DFT results

PBEsol run on Pb2NiWO6 in Fm-3m finished: magnetization M = 0.20 μ_B/atom
r²SCAN run on (001)-oriented baddeleyite-type TiO2 surface in P21/c, No. 14, 10.0 Å thick layer finished: ionization potential = 8.03 eV; vs lab value: TiO2 (P42/mnm): ionisation energy = 7.57 eV (single crystal, (001) face, UPS work function plus XPS valence-band edge)
PBEsol run on CeRuPO in P4/nmm (remark: doubtful) finished: average DOS within approximately ±0.2 eV of the Fermi level = 1.013 states/eV per atom
HSEsol run on geikielite (MgTiO3) in R-3, No. 148, (0001) slab, 18.7 Å thick layer finished: computed electronic band gap = 3.73 eV; vs lab value: bulk MgTiO3 (R-3): band gap = 3.7 eV (298 K)
rev-vdW-DF2 run on Cd3S2Se in P3m1, (11-20) surface, 8.5 Å film finished: ionization potential = 6.06 eV
PBEsol run on tetragonal NbCoSn in I-4m2, No. 119, neutral oxygen at an interstitial site, -1.5% biaxial strain in the (001) plane, 24-atom supercell finished: maximum host-atom displacement = 0.181 Å
PBEsol run on rhombohedral GaAlP2 in R3m, No. 160, neutral gallium vacancy defect, 28-atom supercell, elemental reference states finished: ΔEf = 4.64 eV
PBE run on rock-salt ZrN finished: bulk modulus = 251 GPa; vs lab value: bulk modulus = 248 GPa